Formula & Symmetry & System & Theory & Calculated band gap [eV] & experiment \\
\hline
tetragonal Sr$_2$FeTaO$_6$ & P4/mmm & (001) plane strained biaxially by +3% & LDA (VWN) & 0.00 & Sr2FeTaO6 (alloy, Pnma): band gap = 2.08 eV (nanostructure, diffuse reflectance) \\
orthorhombic MgRuCuZn & Pmmm & - & LAK & 0.00 & - \\
triclinic C$_{14}$H$_8$AgP$_6$O$_2$ & P-1 & 3 GPa & HSE06+D3(BJ) & 0.00 & - \\
C40 vanadium disilicide & P6$_2$22 & (11-20) plane strained biaxially by +1%, remaining dimensions unchanged & SCAN & 0.00 & unstrained VSi2 (P6222): band gap = 0 eV (a metal, no gap) \\